Task: estimate the optB86b-vdW result for tetragonal Al4InRh5 in P4/mmm.
Answer: calculated E_gap 0.0 eV

Q: What does DFT (r2SCAN) give for tetragonal K4OBrI in I4mm (remark: doubtful)?
A: The reciprocal of the direction-averaged inverse hole effective mass is 1.694 m_e.

Task: estimate the DFT (r2SCAN) result for LaNi2As2 in I4/mmm (+1.5% biaxial strain in the (001) plane).
Answer: DOS within ~0.2 eV of EF 0.431 states/eV per atom, E_strain 2.032 meV atom⁻¹ and average of the two in-plane principal stresses (tension taken as positive) 1.596 GPa

Q: What does HSE12s give for tetragonal AgScS2 in P-421m?
A: The θD from the mean sound velocity is 340.4 K.

Task: estimate the r²SCAN+SOC result for trigonal Sn2Pt2Rh in P-3m1.
Answer: volume per atom 19 Å³ per atom

Task: estimate the DFT (r2SCAN) result for tetragonal Sn2Ni2PbO7 in I4/mmm (remark: not the ground state; without LO-TO splitting).
Answer: ω_max(Γ) 784 cm-1

Q: What does hybrid DFT (HSE06) give for orthorhombic PdCs2Se2 in Immm?
A: The calculated E_gap is 1.9 eV.

Task: estimate the DFT (PBEsol) result for hexagonal Ni3Ir3Ge2Si in P-62m.
Answer: DOS within ~0.2 eV of EF 0.560 states/eV per atom, Voigt–Reuss–Hill shear modulus 63.81 GPa, polycrystalline Young's modulus (Hill) 176.1 GPa, second-order elastic constant C11 304.0 GPa, second-order elastic constant C12 214.4 GPa and second-order elastic constant C13 205.2 GPa

Q: What does PET-MAD-S 1.6 (machine-learned potential) give for monoclinic ZrLaBa2O6 in C2/m (at 12 gigapascals)?
A: The lowest ω_opt(Γ) (< 0 if imaginary) is 84.83 cm-1.

Task: estimate the DFT (r2SCAN) result for cubic Ru4ZrMg in F-43m (at the lattice parameters of MgZrFe4).
Answer: lowest ω_opt(Γ) (< 0 if imaginary) 100.4 cm-1

Task: estimate the r²SCAN+D3(BJ) result for trigonal cadmium difluoride in P3m1.
Answer: mass per unit volume 6.214 g/cm^3, average nearest-neighbour interatomic distance 2.253 Å, a-axis length 3.583 Å, c 10.84 Å and ⟨dNN⟩ (F site, 3-fold coordination) 2.259 Å
Experimentally, CdF2 (Fm-3m) has a density of 6.33 g/cm³ (298 K).

Task: estimate the DFT (r2SCAN) result for tetragonal GaTlCu2Se4 in I-4.
Answer: formation energy per atom -0.4 eV per atom

Task: estimate the hybrid DFT (HSE06) result for Heusler GaMnCo2 (remark: doubtful; without LO-TO splitting).
Answer: ω_max(Γ) 253 cm-1
When GaMnCo2 (Fm-3m) is measured, the highest zone-centre phonon is 260 cm⁻¹ (film, room-temperature infrared reflectance and transmittance).

Q: What does DFT (PBEsol) give for rhombohedral CaSrAsBr in R3m?
A: The second-order elastic constant C13 is 19.32 GPa, the second-order elastic constant C33 is 46.03 GPa, the second-order elastic constant C44 is 17.56 GPa, the Poisson's ratio (Hill) is 0.255, the polycrystalline longitudinal sound velocity is 3.825 km/s and the polycrystalline transverse sound velocity is 2.195 km/s.

Task: estimate the SOGGA result for cubic Al7Co in Fm-3m.
Answer: volume per atom 15 Å³ per atom

Q: What does EAM (force field) give for orthorhombic AgW2 in Fmmm?
A: The lowest ω_opt(Γ) (< 0 if imaginary) is 54.22 cm-1.

Q: What does HISS give for rhombohedral Ga2InBP4 in R3m (at the lattice parameters of InGa2BAs4)?
A: The calculated E_gap is 1.1 eV.

Q: What does PET-OMat-S (machine-learned potential) give for tetragonal MoTi5Sb2 in P-4m2?
A: The bulk elastic modulus is 129 GPa.

Q: What does hybrid DFT (HSE06) give for monoclinic CdZnBe2S4 in Pm?
A: The calculated E_gap is 3.5 eV.

Task: estimate the WC result for cubic CoMn3 in Pm-3m (at the lattice parameters of Mn3Ir).
Answer: net magnetic moment μ 3.3 Bohr magnetons per atom

Task: estimate the DFT (r2SCAN) result for orthorhombic NiMoGe in Imma.
Answer: DOS within ~0.2 eV of EF 0.600 states/eV per atom, free-carrier plasma energy averaged over all directions 2.922 eV and direction-averaged ρλ 18.13 10⁻¹⁶ Ω m²

Task: estimate the DFT (PBEsol) result for Cs2SrMnI5Br in I4mm.
Answer: net magnetic moment μ 0.5 Bohr magnetons per atom

Q: What does PET-OMat-S+D3(BJ) (machine-learned potential) give for rhombohedral Al5Ga2As7 in R3m?
A: The lowest ω_opt(Γ) (< 0 if imaginary) is 36.30 cm-1, the average lattice thermal conductivity at 300 K is 35.02 W/m-K, the lattice thermal conductivity perpendicular to the c axis at 300 K is 38.70 W/m-K, the lattice contribution to the c-axis thermal conductivity at 300 K is 27.64 W/m-K and the isotropic average of the lattice thermal conductivity tensor at 300 K in the absence of isotopic disorder is 35.26 W/m-K.

Q: What does DFT (PBEsol) give for orthorhombic InScY2N4 in Pmm2 (remark: doubtful)?
A: The static dielectric constant κ is 89.